Calculated properties

compound	symmetry	case	theory	result	experiment
Mg2SnSiN4	I-4, No. 82	-4.5% (001) biaxial strain	GW (G₀W₀@r2SCAN)	calculated min. direct gap 4.102 eV	-
BP (boron phosphide)	P63/mmc, No. 194	+1.5% (0001) biaxial strain	HLE17	calculated min. direct gap 1.343 eV	BP (F-43m): smallest direct gap 4.25 eV (film, photo- and electroreflectance)
MgHg3S4	R3m, No. 160	-	evGW0@r2SCAN	calculated min. direct gap 0.860 eV	-
SiAsS3	C2/m, No. 12	-	evGW0@r2SCAN	calculated min. direct gap 2.619 eV; median photon energy of the optical transitions 5.184 eV	-